Relaxed structures from a DFT study of Pt on Ti's site in BaTiO3 (R3m)

They can include metastable forms and reference structures, such as a clean host or a free molecule. Learned potentials proposed many of the starting structures, and made any amorphous part.

A periodic cell (Ba26O78PtTi25, charge +4), relaxed in r2SCAN with forces of up to 0.14 eV/Å left:
130
Lattice="-2.8399 11.4772 -4.6628 -8.5196 -1.6396 -9.3255 -5.6797 6.5584 9.3255" pbc="T T T"
Ba -11.351 9.863 -13.898
O -9.917 4.134 -11.506
O -9.977 9.053 -11.512
Pt -11.359 9.85 -10.384
Ba -8.52 8.209 -9.255
O -8.526 3.264 -9.178
O -9.974 5.782 -9.169
O -11.369 8.242 -9.231
O -12.747 10.653 -9.245
O -9.977 10.652 -9.244
O -7.147 10.682 -9.176
O -14.19 13.126 -9.2
Ti -8.478 1.715 -8.176
Ti -11.36 6.432 -8.086
Ti -8.395 11.566 -8.067
O -8.524 -0.016 -6.852
O -7.106 2.482 -6.866
Ba -8.517 4.934 -6.925
O -11.366 4.951 -6.884
O -12.804 7.421 -6.85
O -9.925 7.412 -6.855
Ba -11.354 9.842 -6.928
O -8.534 9.824 -6.859
Ba -5.685 9.864 -6.927
O -12.748 12.315 -6.87
O -9.966 12.308 -6.864
O -9.975 2.49 -6.846
O -5.688 4.902 -6.842
O -7.124 7.408 -6.849
Ti -8.541 8.2 -5.867
Ti -11.347 13.127 -5.867
Ti -11.36 3.204 -5.8
Ti -5.675 3.293 -5.843
Ba -8.509 1.651 -4.591
Ba -11.362 6.565 -4.596
Ba -5.695 6.569 -4.599
Ba -14.201 11.493 -4.597
Ba -8.525 11.495 -4.598
O -5.693 1.621 -4.517
O -9.917 4.131 -4.52
O -7.129 4.12 -4.515
O -4.246 4.131 -4.515
O -8.522 6.546 -4.521
O -9.958 9.044 -4.518
O -7.069 9.049 -4.517
O -4.253 9.033 -4.531
O -12.752 9.052 -4.521
O -11.356 11.46 -4.52
O -5.685 11.451 -4.507
O -15.586 13.964 -4.511
O -12.798 13.96 -4.528
O -9.916 13.956 -4.52
Ti -8.524 4.93 -3.527
Ti -2.833 4.945 -3.53
Ti -11.355 9.846 -3.532
Ti -5.756 9.848 -3.512
Ti -14.146 14.752 -3.541
Ba -11.367 3.306 -2.264
Ba -5.67 3.309 -2.264
Ba -14.182 8.223 -2.28
Ba -8.53 8.205 -2.275
Ba -11.351 13.13 -2.272
Ba -5.68 13.122 -2.253
O -4.29 0.819 -2.226
O -8.518 3.259 -2.188
O -2.844 3.254 -2.174
O -12.766 5.77 -2.167
O -9.968 5.766 -2.179
O -7.073 5.773 -2.181
O -4.283 5.781 -2.178
O -11.36 8.185 -2.181
O -5.677 8.201 -2.189
Ba -2.839 8.216 -2.245
O -12.805 10.695 -2.181
O -9.901 10.688 -2.182
O -7.098 10.671 -2.194
O -4.224 10.687 -2.187
O -14.196 13.117 -2.188
O -8.511 13.099 -2.173
O -12.771 15.597 -2.188
Ti -11.351 6.567 -1.186
Ti -5.68 6.58 -1.193
Ti -14.196 11.503 -1.209
Ti -8.53 11.488 -1.185
Ti -2.745 1.708 -1.121
O -1.43 2.475 0.126
Ba -8.509 4.934 0.055
Ba -2.845 4.928 0.061
Ba -5.678 9.842 0.076
Ba -11.345 9.859 0.054
Ba -8.547 14.779 0.071
O -4.287 2.478 0.157
O -11.354 4.909 0.154
O -5.677 4.903 0.157
O -12.823 7.418 0.161
O -9.921 7.411 0.154
O -7.126 7.412 0.152
O -4.236 7.418 0.157
O -8.515 9.83 0.151
O -12.758 12.327 0.15
O -9.956 12.327 0.15
O -7.047 12.33 0.151
O -11.366 14.746 0.152
Ti -5.683 3.284 1.135
Ti -8.516 8.212 1.146
Ti -11.378 13.127 1.138
Ti -5.803 13.183 1.276
Ba -11.354 6.577 2.411
Ba -5.693 6.563 2.402
Ba -8.538 11.494 2.403
O -7.069 13.941 2.429
O -7.135 4.125 2.487
O -4.229 4.132 2.491
O -8.528 6.548 2.484
O -9.977 9.048 2.488
O -7.076 9.057 2.483
O -5.671 11.487 2.458
O -9.899 13.976 2.496
O -8.516 16.382 2.495
Ti -8.521 4.931 3.475
Ti -5.672 9.85 3.467
Ti -8.611 14.833 3.552
Ba -8.502 8.227 4.732
O -7.086 5.771 4.82
O -4.288 5.773 4.816
O -5.679 8.194 4.813
O -7.124 10.697 4.813
O -8.512 13.111 4.812
Ti -5.674 6.578 5.802
O -7.136 7.407 7.161

A periodic cell (Ba26O78PtTi25, charge -2), relaxed in r2SCAN with forces of up to 0.12 eV/Å left:
130
Lattice="-2.8399 11.4772 -4.6628 -8.5196 -1.6396 -9.3255 -5.6797 6.5584 9.3255" pbc="T T T"
Ba -11.34 9.827 -13.927
O -9.584 8.811 -11.711
O -9.917 4.089 -11.555
Pt -11.37 9.84 -10.474
Ba -8.512 8.19 -9.364
O -8.51 3.232 -9.222
O -9.957 5.746 -9.239
O -11.363 8.151 -9.243
O -9.907 10.678 -9.249
O -7.122 10.662 -9.241
O -12.989 10.728 -8.93
Ti -8.512 1.58 -8.212
Ti -11.352 6.55 -8.234
Ti -8.536 11.479 -8.223
O -8.523 0.042 -6.984
Ba -8.522 4.904 -6.997
Ba -5.694 9.834 -6.988
Ba -11.387 9.852 -6.99
O -9.972 2.477 -6.894
O -7.076 2.463 -6.894
O -11.364 4.91 -6.909
O -5.689 4.881 -6.894
O -12.813 7.401 -6.903
O -9.92 7.392 -6.908
O -7.129 7.383 -6.906
O -8.524 9.802 -6.913
O -9.949 12.288 -6.917
O -12.793 12.366 -6.855
Ti -11.365 3.266 -5.903
Ti -5.695 3.254 -5.899
Ti -8.516 8.197 -5.904
Ti -11.401 13.136 -5.891
Ba -11.355 6.562 -4.668
Ba -5.686 6.558 -4.657
Ba -8.52 11.469 -4.665
O -15.572 13.906 -4.657
Ba -8.552 1.586 -4.647
O -5.683 1.614 -4.576
O -9.912 4.109 -4.576
O -7.121 4.096 -4.575
O -4.241 4.109 -4.555
O -8.509 6.521 -4.581
O -12.753 9.014 -4.564
O -9.95 9.009 -4.572
O -7.072 9.027 -4.574
O -4.273 9.015 -4.586
O -11.341 11.413 -4.574
Ba -14.199 11.464 -4.643
O -5.691 11.453 -4.589
O -12.656 13.895 -4.605
O -9.868 13.951 -4.57
Ti -8.516 4.904 -3.58
Ti -2.841 4.913 -3.558
Ti -11.353 9.819 -3.564
Ti -14.185 14.749 -3.633
Ti -5.643 9.857 -3.545
Ba -11.36 3.299 -2.336
O -8.499 3.265 -2.265
Ba -5.68 3.264 -2.325
O -9.939 5.755 -2.269
Ba -14.194 8.184 -2.308
Ba -8.506 8.197 -2.337
Ba -2.795 8.244 -2.326
O -4.304 10.634 -2.326
O -14.121 12.982 -2.277
Ba -11.342 13.099 -2.338
Ba -5.649 13.091 -2.294
O -12.636 15.573 -2.284
O -4.241 0.826 -2.249
O -2.854 3.244 -2.223
O -12.752 5.748 -2.239
O -7.057 5.751 -2.24
O -4.267 5.755 -2.225
O -11.334 8.157 -2.248
O -5.672 8.167 -2.235
O -12.777 10.609 -2.232
O -9.917 10.658 -2.233
O -7.131 10.668 -2.232
O -8.517 13.088 -2.234
Ti -2.836 1.63 -1.224
Ti -11.345 6.538 -1.246
Ti -5.657 6.564 -1.244
Ti -14.179 11.441 -1.24
Ti -8.512 11.479 -1.232
O -11.293 4.893 -0.001
Ba -8.49 4.915 -0.009
Ba -2.821 4.909 0.01
Ba -11.362 9.815 0.004
Ba -5.663 9.882 0.014
Ba -8.555 14.768 0.005
O -4.254 2.461 0.118
O -1.403 2.464 0.077
O -5.66 4.892 0.096
O -12.778 7.376 0.074
O -9.905 7.382 0.098
O -7.111 7.397 0.098
O -4.237 7.391 0.092
O -8.519 9.806 0.106
O -12.763 12.297 0.099
O -9.99 12.297 0.093
O -7.177 12.318 0.095
O -11.363 14.723 0.091
O -5.738 14.796 0.087
Ti -5.666 3.278 1.093
Ti -8.511 8.19 1.092
Ti -11.364 13.107 1.092
Ti -5.82 13.19 1.141
Ba -11.375 6.495 2.331
Ba -5.672 6.566 2.337
O -7.068 4.121 2.436
O -4.227 4.114 2.425
O -8.506 6.538 2.424
O -9.971 9.016 2.431
O -7.093 9.016 2.437
Ba -8.557 11.466 2.357
O -9.941 13.941 2.423
O -8.531 16.378 2.427
O -5.771 11.44 2.512
O -7.177 13.941 2.459
Ti -8.509 4.916 3.407
Ti -5.7 9.836 3.432
Ti -8.547 14.775 3.442
Ba -8.529 8.188 4.678
O -7.073 5.756 4.771
O -4.29 5.773 4.756
O -5.69 8.174 4.774
O -7.136 10.647 4.793
O -8.528 13.085 4.78
Ti -5.684 6.559 5.76
O -7.118 7.383 7.108

A periodic cell (Ba26O78PtTi25, charge -1, atomic moments summing to 1 μB), relaxed in r2SCAN with forces of up to 0.14 eV/Å left:
130
Lattice="-2.8399 11.4772 -4.6628 -8.5196 -1.6396 -9.3255 -5.6797 6.5584 9.3255" pbc="T T T"
Ba -11.352 9.835 -13.939
O -9.76 8.917 -11.698
O -9.92 4.102 -11.552
Pt -11.355 9.832 -10.447
Ba -8.518 8.195 -9.343
O -8.518 3.238 -9.218
O -9.964 5.746 -9.225
O -11.361 8.153 -9.227
O -9.904 10.678 -9.23
O -7.122 10.672 -9.227
O -12.913 10.725 -9.114
Ti -8.515 1.597 -8.219
Ti -11.358 6.529 -8.217
Ti -8.506 11.493 -8.212
O -8.521 0.037 -6.963
Ba -8.521 4.909 -6.992
Ba -11.373 9.85 -6.979
Ba -5.685 9.835 -6.983
O -9.976 2.481 -6.89
O -7.075 2.475 -6.892
O -11.365 4.912 -6.907
O -5.686 4.892 -6.892
O -12.81 7.4 -6.894
O -9.918 7.393 -6.897
O -7.128 7.39 -6.899
O -8.522 9.811 -6.901
O -12.776 12.333 -6.878
O -9.963 12.305 -6.896
Ti -11.365 3.266 -5.899
Ti -5.687 3.27 -5.903
Ti -8.516 8.2 -5.905
Ti -11.391 13.132 -5.89
Ba -11.359 6.562 -4.658
Ba -5.683 6.562 -4.656
Ba -8.522 11.472 -4.656
Ba -8.532 1.62 -4.649
O -5.682 1.618 -4.564
O -9.915 4.114 -4.571
O -7.124 4.106 -4.567
O -4.239 4.116 -4.557
O -8.514 6.529 -4.572
O -12.756 9.027 -4.564
O -9.959 9.023 -4.567
O -7.071 9.031 -4.564
O -4.278 9.019 -4.584
O -11.353 11.432 -4.565
Ba -14.198 11.48 -4.647
O -5.693 11.455 -4.585
O -15.58 13.922 -4.623
O -12.737 13.924 -4.587
O -9.896 13.953 -4.563
Ti -8.519 4.916 -3.576
Ti -2.84 4.92 -3.567
Ti -11.358 9.826 -3.564
Ti -5.652 9.852 -3.555
Ti -14.219 14.768 -3.583
Ba -11.358 3.29 -2.322
Ba -5.684 3.275 -2.321
O -9.95 5.759 -2.254
Ba -14.195 8.195 -2.314
Ba -8.513 8.199 -2.332
Ba -2.822 8.224 -2.323
O -4.292 10.635 -2.305
Ba -11.358 13.112 -2.336
Ba -5.661 13.099 -2.307
O -12.699 15.586 -2.253
O -4.251 0.827 -2.25
O -2.851 3.247 -2.229
O -8.513 3.259 -2.247
O -7.069 5.749 -2.233
O -12.757 5.752 -2.234
O -4.276 5.754 -2.226
O -11.347 8.167 -2.241
O -5.68 8.164 -2.232
O -12.794 10.642 -2.229
O -9.921 10.668 -2.229
O -7.134 10.672 -2.229
O -14.164 13.037 -2.249
O -8.521 13.092 -2.231
Ti -2.834 1.635 -1.231
Ti -11.355 6.544 -1.244
Ti -5.671 6.559 -1.244
Ti -14.192 11.458 -1.239
Ti -8.519 11.479 -1.237
O -11.318 4.897 0.037
Ba -8.51 4.914 -0.001
Ba -2.83 4.909 0.009
Ba -11.365 9.827 0.005
Ba -5.676 9.856 0.008
Ba -8.541 14.764 0.005
O -4.273 2.466 0.109
O -1.41 2.47 0.079
O -5.671 4.893 0.101
O -12.79 7.388 0.081
O -9.913 7.39 0.102
O -7.119 7.397 0.102
O -4.238 7.389 0.102
O -8.521 9.812 0.104
O -12.764 12.307 0.103
O -9.981 12.306 0.097
O -7.132 12.319 0.104
O -11.367 14.73 0.097
O -5.719 14.772 0.098
Ti -5.676 3.278 1.09
Ti -8.52 8.195 1.089
Ti -11.362 13.113 1.089
Ti -5.755 13.154 1.124
Ba -11.373 6.531 2.338
Ba -5.68 6.563 2.341
Ba -8.54 11.475 2.348
O -7.098 4.12 2.436
O -4.233 4.118 2.43
O -8.515 6.539 2.43
O -9.967 9.027 2.434
O -7.083 9.031 2.435
O -9.925 13.947 2.424
O -7.145 13.945 2.432
O -8.525 16.376 2.43
O -5.718 11.454 2.463
Ti -8.515 4.918 3.412
Ti -5.689 9.842 3.425
Ti -8.531 14.771 3.431
Ba -8.522 8.199 4.673
O -7.075 5.758 4.77
O -4.287 5.768 4.76
O -5.688 8.179 4.77
O -7.128 10.665 4.777
O -8.524 13.092 4.772
Ti -5.68 6.562 5.754
O -7.126 7.389 7.101

A periodic cell (Ba26O78PtTi25, charge +1, atomic moments summing to 0.9 μB), relaxed in r2SCAN with forces of up to 0.10 eV/Å left:
130
Lattice="-2.8399 11.4772 -4.6628 -8.5196 -1.6396 -9.3255 -5.6797 6.5584 9.3255" pbc="T T T"
Ba -11.359 9.846 -13.954
O -9.92 4.12 -11.552
O -9.977 9.024 -11.565
Pt -11.37 9.838 -10.434
O -11.373 8.206 -9.255
Ba -8.525 8.204 -9.308
O -12.78 10.651 -9.261
O -8.536 3.253 -9.226
O -9.982 5.771 -9.22
O -9.921 10.672 -9.24
O -7.123 10.676 -9.229
O -14.194 13.095 -9.246
Ti -8.529 1.671 -8.253
Ti -11.376 6.47 -8.179
Ti -8.464 11.51 -8.208
Ba -8.516 4.924 -6.982
Ba -11.357 9.843 -6.98
Ba -5.683 9.842 -6.991
O -8.539 -0.021 -6.904
O -9.971 2.477 -6.898
O -7.091 2.476 -6.902
O -11.363 4.931 -6.931
O -5.688 4.893 -6.894
O -12.799 7.403 -6.905
O -9.916 7.399 -6.893
O -7.119 7.392 -6.893
O -8.519 9.813 -6.893
O -12.753 12.314 -6.903
O -9.962 12.314 -6.898
Ti -11.366 3.246 -5.889
Ti -5.688 3.277 -5.916
Ti -8.518 8.201 -5.918
Ti -11.349 13.11 -5.927
Ba -8.519 1.636 -4.652
Ba -11.355 6.564 -4.65
Ba -5.684 6.559 -4.659
Ba -14.202 11.477 -4.659
Ba -8.516 11.478 -4.657
O -5.679 1.617 -4.567
O -9.921 4.117 -4.576
O -7.127 4.108 -4.564
O -4.234 4.119 -4.565
O -8.517 6.531 -4.56
O -12.752 9.038 -4.57
O -9.959 9.037 -4.562
O -7.058 9.035 -4.561
O -4.263 9.012 -4.6
O -5.693 11.445 -4.589
O -11.362 11.454 -4.565
O -15.592 13.934 -4.584
O -12.811 13.956 -4.566
O -9.923 13.952 -4.567
Ti -8.515 4.918 -3.585
Ti -2.841 4.929 -3.587
Ti -11.353 9.841 -3.585
Ti -5.676 9.849 -3.567
Ti -14.179 14.739 -3.595
O -4.269 0.819 -2.271
Ba -11.363 3.294 -2.326
Ba -5.675 3.287 -2.33
Ba -14.198 8.204 -2.338
Ba -8.518 8.2 -2.331
Ba -2.847 8.207 -2.313
O -4.277 10.646 -2.292
Ba -11.355 13.119 -2.329
Ba -5.681 13.101 -2.318
O -2.847 3.24 -2.238
O -8.523 3.252 -2.235
O -7.08 5.747 -2.235
O -12.766 5.755 -2.229
O -9.974 5.755 -2.227
O -4.284 5.753 -2.234
O -11.369 8.175 -2.227
O -5.681 8.164 -2.24
O -12.816 10.687 -2.231
O -9.923 10.676 -2.233
O -7.132 10.669 -2.243
O -14.211 13.108 -2.234
O -8.522 13.094 -2.228
O -12.761 15.589 -2.236
Ti -5.685 6.559 -1.255
Ti -14.201 11.494 -1.259
Ti -8.526 11.474 -1.254
Ti -2.815 1.647 -1.235
Ti -11.362 6.56 -1.249
Ba -8.522 4.925 0
Ba -2.852 4.906 -0.006
Ba -11.361 9.843 0.001
Ba -5.684 9.84 0.001
Ba -8.547 14.766 0.002
O -4.292 2.463 0.096
O -1.423 2.475 0.078
O -11.372 4.891 0.111
O -5.681 4.888 0.102
O -12.825 7.399 0.11
O -9.927 7.396 0.101
O -7.129 7.395 0.096
O -4.243 7.391 0.103
O -8.523 9.818 0.099
O -12.771 12.313 0.098
O -9.973 12.312 0.098
O -7.078 12.319 0.101
O -11.372 14.731 0.101
Ti -5.691 3.27 1.074
Ti -8.529 8.2 1.077
Ti -11.371 13.114 1.076
Ti -5.779 13.162 1.161
Ba -11.373 6.554 2.345
Ba -5.697 6.554 2.337
Ba -8.542 11.477 2.34
O -7.129 4.116 2.43
O -4.227 4.128 2.437
O -8.527 6.535 2.43
O -9.971 9.031 2.43
O -7.073 9.042 2.429
O -5.673 11.464 2.411
O -7.081 13.928 2.38
O -9.898 13.952 2.429
O -8.51 16.358 2.434
Ti -8.53 4.919 3.406
Ti -5.682 9.848 3.408
Ti -8.569 14.794 3.455
Ba -8.51 8.207 4.662
O -7.069 5.76 4.769
O -4.273 5.756 4.753
O -5.672 8.176 4.755
O -7.118 10.678 4.755
O -8.511 13.093 4.756
Ti -5.672 6.571 5.74
O -7.131 7.389 7.095

A periodic cell (Ba26O78PtTi25, charge +3, atomic moments summing to 0.9 μB), relaxed in r2SCAN with forces of up to 0.14 eV/Å left:
130
Lattice="-2.8399 11.4772 -4.6628 -8.5196 -1.6396 -9.3255 -5.6797 6.5584 9.3255" pbc="T T T"
Ba -11.355 9.851 -13.931
O -9.917 4.137 -11.527
O -9.972 9.051 -11.538
Pt -11.363 9.857 -10.401
Ba -8.514 8.214 -9.284
O -11.371 8.296 -9.259
O -8.533 3.274 -9.204
O -9.983 5.803 -9.187
O -12.786 10.683 -9.228
O -9.947 10.671 -9.232
O -7.12 10.686 -9.199
O -14.195 13.123 -9.224
Ti -8.504 1.722 -8.229
Ti -11.366 6.412 -8.094
Ti -8.415 11.538 -8.132
Ba -5.669 9.849 -6.964
O -9.963 2.484 -6.865
O -7.099 2.476 -6.871
O -11.359 4.947 -6.907
Ba -8.508 4.932 -6.949
O -5.684 4.897 -6.871
O -12.792 7.424 -6.881
O -9.929 7.42 -6.881
O -7.127 7.407 -6.87
O -8.528 9.826 -6.884
Ba -11.361 9.861 -6.94
O -12.749 12.329 -6.881
O -9.96 12.323 -6.877
O -8.533 -0.039 -6.829
Ti -5.676 3.288 -5.879
Ti -8.538 8.201 -5.894
Ti -11.347 13.125 -5.899
Ti -11.358 3.203 -5.83
Ba -8.513 1.658 -4.605
Ba -11.358 6.576 -4.614
Ba -5.68 6.563 -4.633
O -4.265 9.025 -4.567
Ba -14.195 11.486 -4.634
Ba -8.516 11.492 -4.626
O -15.582 13.951 -4.555
O -5.685 1.613 -4.539
O -9.917 4.132 -4.549
O -7.124 4.122 -4.543
O -4.233 4.126 -4.54
O -8.52 6.548 -4.548
O -9.956 9.048 -4.54
O -7.061 9.046 -4.545
O -12.751 9.051 -4.545
O -11.354 11.466 -4.544
O -5.681 11.451 -4.533
O -12.805 13.971 -4.544
O -9.916 13.968 -4.542
Ti -8.52 4.926 -3.558
Ti -2.833 4.945 -3.56
Ti -5.716 9.829 -3.557
Ti -11.352 9.851 -3.559
Ti -14.167 14.75 -3.571
Ba -11.357 3.303 -2.297
Ba -5.672 3.306 -2.303
Ba -14.188 8.216 -2.311
Ba -8.524 8.203 -2.3
Ba -2.841 8.215 -2.283
Ba -11.352 13.131 -2.302
Ba -5.691 13.115 -2.286
O -4.27 0.82 -2.248
O -2.843 3.248 -2.198
O -8.515 3.27 -2.213
O -12.762 5.767 -2.2
O -9.97 5.769 -2.207
O -7.068 5.776 -2.211
O -4.281 5.775 -2.206
O -11.365 8.185 -2.202
O -5.672 8.204 -2.214
O -12.812 10.699 -2.207
O -9.915 10.685 -2.21
O -7.123 10.677 -2.211
O -4.236 10.685 -2.216
O -14.204 13.125 -2.213
O -8.516 13.104 -2.203
O -12.757 15.606 -2.209
Ti -2.779 1.677 -1.18
Ti -11.355 6.565 -1.215
Ti -5.682 6.574 -1.226
Ti -14.195 11.509 -1.245
Ti -8.527 11.482 -1.217
Ba -8.515 4.938 0.025
Ba -2.852 4.921 0.027
Ba -5.687 9.848 0.043
Ba -11.35 9.851 0.026
Ba -8.542 14.774 0.035
O -4.289 2.479 0.125
O -1.419 2.48 0.127
O -11.362 4.909 0.132
O -5.674 4.912 0.125
O -12.826 7.411 0.15
O -9.921 7.408 0.129
O -7.123 7.413 0.124
O -4.232 7.433 0.134
O -8.516 9.832 0.124
O -12.764 12.328 0.127
O -9.969 12.327 0.127
O -7.069 12.333 0.126
O -11.364 14.748 0.121
Ti -5.69 3.285 1.104
Ti -8.522 8.205 1.113
Ti -11.373 13.123 1.107
Ti -5.773 13.155 1.196
Ba -11.357 6.569 2.38
Ba -5.697 6.562 2.369
Ba -8.527 11.489 2.37
O -5.669 11.478 2.434
O -7.075 13.943 2.402
O -7.122 4.131 2.458
O -4.221 4.138 2.466
O -8.523 6.552 2.454
O -9.969 9.043 2.458
O -7.068 9.055 2.454
O -9.892 13.965 2.457
O -8.507 16.374 2.46
Ti -8.527 4.926 3.444
Ti -5.671 9.852 3.437
Ti -8.559 14.802 3.481
Ba -8.497 8.226 4.692
O -7.067 5.773 4.793
O -4.273 5.772 4.782
O -5.67 8.189 4.782
O -7.119 10.693 4.787
O -8.508 13.105 4.78
Ti -5.663 6.573 5.765
O -7.134 7.403 7.131

A periodic cell (Ba12O36PtTi11, charge +4), relaxed in HSE06 with forces of up to 0.22 eV/Å left:
60
Lattice="-5.6797 6.5584 -4.6628 2.8399 8.198 4.6628 5.6797 6.5584 -4.6628" pbc="T T T"
O -2.853 9.808 -6.898
O 2.849 9.775 -6.862
O 1.343 12.343 -6.852
O -0.008 14.663 -6.867
O 1.438 17.235 -6.918
O -1.344 12.341 -6.848
Ti 2.846 8.297 -5.813
Pt -0.003 13.108 -5.781
Ba -2.847 11.445 -4.665
Ba 2.847 11.484 -4.658
O 0.017 11.562 -4.657
O -1.334 13.873 -4.662
O 1.338 13.878 -4.673
O -2.828 6.534 -4.558
O 2.831 6.526 -4.563
O 1.411 9.027 -4.596
O 4.266 9.026 -4.6
O -1.349 9.067 -4.55
O 4.197 13.968 -4.579
O 2.826 16.339 -4.558
Ti 5.686 9.918 -3.645
Ti -0.017 9.658 -3.464
Ti 3.011 14.861 -3.485
Ba 2.825 18.016 -2.35
Ba -2.843 8.212 -2.341
O 0.007 8.211 -2.29
Ba 2.844 8.195 -2.32
O -1.435 10.675 -2.262
O 1.453 10.664 -2.277
O 4.235 10.656 -2.277
Ba -0.005 13.12 -2.325
O 2.825 13.064 -2.267
Ba 5.686 13.12 -2.335
O 1.376 15.583 -2.258
O 4.256 15.578 -2.287
O -1.384 5.767 -2.231
O 1.374 5.772 -2.234
O -2.819 13.065 -2.234
O -1.38 15.569 -2.246
Ti 0 6.485 -1.277
Ti -2.844 11.48 -1.305
Ti 2.842 11.466 -1.347
Ti -0.007 16.363 -1.312
Ba -0.002 9.871 -0.018
Ba 5.681 9.858 -0.002
Ba -2.842 14.743 -0.009
Ba 2.84 14.732 -0.039
O 1.35 2.497 0.119
O -0.01 4.907 0.054
O 1.483 7.393 0.098
O 2.854 9.767 0.102
O -1.374 12.328 0.132
O 1.392 12.308 0.071
O 4.288 12.303 0.06
O 7.059 12.326 0.111
Ti 0.063 13.102 0.992
Ti 5.62 13.072 0.996
Ti 2.669 8.299 1.18
Ba 2.855 11.465 2.298
O 1.423 9.008 2.385

A periodic cell (Ba12O36PtTi11, charge +4, net moment 4 μB), relaxed in HSE06 with forces of up to 0.20 eV/Å left:
60
Lattice="-5.6797 6.5584 -4.6628 2.8399 8.198 4.6628 5.6797 6.5584 -4.6628" pbc="T T T"
O -2.849 9.806 -6.912
O 2.846 9.78 -6.861
O -1.37 12.334 -6.907
O -0.008 14.696 -6.906
O 1.433 17.227 -6.935
O 1.336 12.353 -6.847
Ti 2.847 8.327 -5.776
Pt -0.037 13.133 -5.843
Ba 2.894 11.474 -4.657
O 0.042 11.568 -4.653
O -1.321 13.865 -4.686
O 2.835 6.509 -4.573
O 1.438 9.019 -4.587
O 4.27 9.02 -4.607
O -1.311 9.138 -4.556
O 1.339 13.877 -4.643
O 4.227 13.956 -4.555
O 2.77 16.275 -4.57
O -2.834 6.525 -4.538
Ti 5.718 9.892 -3.639
Ti 0.018 9.653 -3.419
Ti 3.047 14.825 -3.446
Ba 2.82 18.001 -2.364
Ba -2.817 8.215 -2.345
O 0.002 8.214 -2.282
Ba 2.831 8.187 -2.312
O 1.431 10.684 -2.288
O 4.216 10.67 -2.273
Ba -0.032 13.138 -2.265
O 2.808 13.075 -2.283
Ba 5.696 13.118 -2.335
O -1.382 15.574 -2.253
O 4.258 15.574 -2.282
O -1.383 5.761 -2.219
O 1.362 5.771 -2.231
O -1.434 10.677 -2.239
O -2.821 13.059 -2.25
O 1.377 15.585 -2.227
Ti 0.004 6.47 -1.253
Ti -2.858 11.481 -1.314
Ti 2.84 11.47 -1.342
Ti -0.01 16.383 -1.33
Ba 2.82 4.899 -0.009
Ba -0.015 9.864 -0.003
Ba 5.661 9.88 -0.001
O 4.279 12.306 0.045
Ba 2.843 14.74 -0.016
O 1.362 2.499 0.103
O -0.001 4.895 0.061
O 1.477 7.39 0.103
O 2.848 9.761 0.085
O -1.378 12.316 0.133
O 1.387 12.305 0.073
O 7.057 12.303 0.077
Ti 0.059 13.095 1.003
Ti 5.635 13.077 0.974
Ti 2.643 8.306 1.193
Ba 2.864 11.47 2.285
O 1.419 9.015 2.379
Ba 2.835 8.184 4.646

A periodic cell (Ba12O36PtTi11, charge +3, net moment 1 μB), relaxed in HSE06 with forces of up to 0.18 eV/Å left:
60
Lattice="-5.6797 6.5584 -4.6628 2.8399 8.198 4.6628 5.6797 6.5584 -4.6628" pbc="T T T"
Ba -0.003 13.111 -9.316
Ba -0.014 9.835 -6.987
O -2.842 9.82 -6.876
O 2.851 9.769 -6.861
O 1.353 12.327 -6.851
O 1.444 17.239 -6.911
O -1.365 12.342 -6.848
O 0.009 14.673 -6.849
Ti 2.838 8.293 -5.826
Pt -0.003 13.117 -5.754
Ba -2.839 11.469 -4.656
O 1.41 9.028 -4.589
O 4.265 9.031 -4.589
Ba 2.832 11.496 -4.649
O 0.02 11.56 -4.638
O -1.364 13.893 -4.628
O 1.361 13.923 -4.626
O 4.222 13.977 -4.555
O 2.838 16.339 -4.55
Ba 0.006 16.406 -4.648
O 1.385 18.862 -4.56
O -2.824 6.531 -4.548
O 2.846 6.508 -4.543
O -1.356 9.061 -4.532
Ti 5.681 9.916 -3.643
Ti -0.023 9.674 -3.472
Ti 2.993 14.841 -3.506
Ba -2.852 8.209 -2.314
O 0.002 8.224 -2.28
Ba 2.841 8.18 -2.31
O 4.241 10.648 -2.254
O -1.429 10.679 -2.254
O 1.464 10.665 -2.252
Ba 0.002 13.124 -2.318
O 2.837 13.057 -2.253
Ba 5.689 13.129 -2.328
O 4.258 15.573 -2.269
O -1.397 5.776 -2.212
O 1.352 5.776 -2.221
O -2.824 13.069 -2.217
O -1.379 15.584 -2.231
O 1.382 15.603 -2.226
Ti -0.006 6.502 -1.267
Ti -2.852 11.488 -1.291
Ti 2.846 11.458 -1.32
Ti 0 16.377 -1.296
Ba -0.003 9.871 -0.003
Ba 2.85 14.731 -0.026
O 1.349 2.495 0.138
O -0.014 4.917 0.069
O 1.48 7.401 0.109
O 2.848 9.781 0.112
O -1.374 12.328 0.145
O 1.397 12.311 0.092
O 4.297 12.304 0.081
Ti 0.057 13.114 1.003
Ti 5.647 13.067 1.01
Ti 2.686 8.292 1.167
Ba 2.858 11.473 2.311
O 1.431 9.011 2.393
